Calculated properties

r²SCAN+rVV10 run on Sn2HfSiO6 in R3, sheet, 4 layers finished: cleavage energy = 0.3 J/m2
DFT (PBEsol) run on Ag2In4BiSbTe4 in C222 finished: transverse speed of sound in a polycrystal = 1.567 km/s, elastic Debye temperature = 161.6 K
PBEsol+SOC run on neodymium chromate(V) (NdCrO4) in I4_1/amd, (1 1 0) slab, 5.1 Å film finished: work function = 4.5 eV
PET-MAD-S 1.6 (machine-learned potential) run on ordered Ba1.5Sr0.25Ca1.25Mg in C2/m finished: volume = 46 Å³/atom
DFT (PBEsol) run on VPd3 in P6_3/mmc finished: density of states within about 0.2 eV of the Fermi level = 0.834 states/eV per atom, spin polarisation near the Fermi level = 53.16 %, shear modulus (Hill average) = 76.51 GPa, Young's modulus (Hill average) = 205.2 GPa, elastic constant C11 = 343.5 GPa, elastic constant C12 = 155.5 GPa [experimental value: VPd3 (I4/mmm): shear modulus = 75.5 GPa (ultrasonic sound velocities at 10 MHz)]
DFT (PBEsol) run on ZrTiTaGe2 in Cmmm finished: longitudinal speed of sound in a polycrystal = 5.631 km/s, transverse speed of sound in a polycrystal = 3.260 km/s, elastic Debye temperature = 420.1 K
HISS run on (1 1 0)-oriented Pb4CdS5 surface in I4, 12.9 Å film finished: calculated band gap = 2.2 eV
r2SCAN meta-GGA run on Mg6Cd9Bi2Se13 in Cm, far pair finished: lattice constant a = 13.81 Å, lattice constant b = 13.12 Å, lattice constant c = 10.43 Å, shortest distance between the two Bi atoms = 6.894 Å
r2SCAN meta-GGA run on (11-20)-oriented RaCd2P2 surface in P-3m1, 4.4 Å film finished: calculated smallest direct gap = 1.244 eV
HSE06 hybrid DFT run on (0 0 1)-oriented Ti6CO2 surface in Pnnm, 17.8 Å film (remark: doubtful: it includes the strain energy of another functional's geometry) finished: surface energy = 2.0 J/m2
DFT (PBEsol) run on Sc5Ir4Pd in P4/mmm finished: shear modulus (Hill average) = 74.69 GPa, Young's modulus (Hill average) = 195.1 GPa, elastic constant C11 = 280.2 GPa, elastic constant C12 = 91.60 GPa, elastic constant C13 = 132.4 GPa, elastic constant C33 = 236.6 GPa
r²SCAN+D3(BJ) run on In4Ga2PAs5 in Pm, neutral arsenic monovacancy (site 3 of 5), 24-atom cell (remark: doubtful) finished: net spin moment of the cell = 0.414 μB, largest spin moment on one atom = 0.051 μB
r2SCAN meta-GGA run on Fe3Co4Ni5 in P2/m, zinc-for-nickel substitution (site 1 of 3), 1 in 10 finished: density of states within about 0.4 eV of the Fermi level = 0.626 states/eV per atom, spin polarisation near the Fermi level = -55.84 %, net spin moment of the cell = 37.14 μB, largest spin moment on one atom = 3.058 μB
DFT (PBEsol) run on RbCl2F in P4/mmm (remark: without LO-TO splitting) finished: highest zone-center phonon = 447 cm-1
HSE06 hybrid DFT run on LiH2AsOF6 in Imma finished: calculated widest gap near the Fermi level = 7.103 eV, calculated gap between filled and empty levels = 7.103 eV
HSE06 hybrid DFT run on LaFeAl11 in P-1, neutral hydrogen interstitial, 26-atom cell, from the pure elements (remark: doubtful: it includes the strain energy of another functional's geometry) finished: formation energy = 0.3 eV
r2SCAN meta-GGA run on PbZrO3 in P21/c, (010) surface, 11.1 Å film finished: electron affinity = 1.9 eV
DFT (PBEsol) run on Ba2Rh3PdSb4 in P-4m2, neutral antimony monovacancy (site 3 of 3), 30-atom cell, from the pure elements finished: formation energy = 2.9 eV
HSE06 hybrid DFT run on Rh4Cu in I4/m, (110) surface, 8.4 Å film finished: density of states within about 0.2 eV of the Fermi level = 0.965 states/eV per atom
DFT (PBEsol) run on (1 0 1)-oriented MnCo4Al5 surface in P4/mmm, 11.1 Å film finished: density of states within about 0.2 eV of the Fermi level = 0.658 states/eV per atom, spin polarisation near the Fermi level = -23.79 %, largest spin moment on one atom = 2.804 μB
mBEEF run on Co3Ni in Pm-3m (remark: doubtful) finished: mean Fermi velocity = 4.087 10⁵ m/s
HSE06 hybrid DFT run on Ga3P2As in P3m1, neutral arsenic on the gallium site (site 4 of 6), 48-atom cell, from the pure elements (remark: doubtful: it includes the strain energy of another functional's geometry) finished: formation energy = 2.7 eV
r2SCAN meta-GGA run on Cs2Ga3 in Fmmm, neutral cesium monovacancy (18-fold site), 30-atom cell finished: mean outward shift of the defect site's first shell of neighbours = -0.093 Å, largest shift of a host atom = 0.379 Å
HSE06 hybrid DFT run on (1 0 0)-oriented KRh2P2 surface in I4/mmm, 7.8 Å film finished: density of states within about 0.2 eV of the Fermi level = 0.540 states/eV per atom
rev-vdW-DF2 run on (0 1 0)-oriented fergusonite lutetium orthoniobate surface in C2/c, 5.4 Å film finished: ionization potential = 7.4 eV
HSE06+D3 run on HfZr3Se8 in R-3m, sheet, 2 layers finished: electron effective mass = 0.34 m_e
HSE06 hybrid DFT run on (1 0 0)-oriented CaAuBi2 surface in I4/mmm, 7.0 Å film finished: work function = 3.9 eV
r2SCAN meta-GGA run on MgYScAl in F-43m, hafnium-for-yttrium substitution, 1 in 8 finished: density of states within about 0.4 eV of the Fermi level = 0.602 states/eV per atom
r²SCAN+SOC run on ordered Ge0.5Si3Sn0.5C3 in Cm, neutral silicon monovacancy (site 2 of 6), 28-atom cell finished: density of states within about 0.4 eV of the Fermi level = 0.030 states/eV per atom
PBE0 run on SnGeO4 in Cmmm, As substituting for O (next to 2 Ge and 1 Sn), 1 in 16 finished: calculated widest gap near the Fermi level = 1.401 eV, calculated gap between filled and empty levels = 1.401 eV, net spin moment of the cell = 0.999 μB, largest spin moment on one atom = 0.455 μB
DFT (PBEsol) run on LaTaN2O in Pbcm, neutral lanthanum monovacancy, 40-atom cell (remark: doubtful: the moment doesn't fit the electron count, so bands are partly filled on this k-mesh) finished: net spin moment of the cell = 2.478 μB, largest spin moment on one atom = 0.247 μB
PET-MAD-S 1.6 (machine-learned potential) run on RuPd3Si2Ge2 in Pm finished: transverse speed of sound in a polycrystal = 2.636 km/s, elastic Debye temperature = 355.8 K